Simulation summary

Pt$_2$Si (I4/mmm, No. 139) by AM05 (remark: doubtful: it includes the strain energy of another functional's geometry) => formation energy from the elements -0.76 eV atom⁻¹ [experiment: formation enthalpy = -190 kJ/mol, or -0.64 eV/atom (298.15 K, calorimetry)]